First-principles data

zinc-blende BP by MACE-MPA-0 (machine-learned potential) => formation energy from the elements -0.41 eV atom⁻¹; vs experiment: formation enthalpy = -115 kJ/mol (give or take 0.024, from β-rhombohedral boron and white phosphorus, at 298 K, by fluorine combustion calorimetry)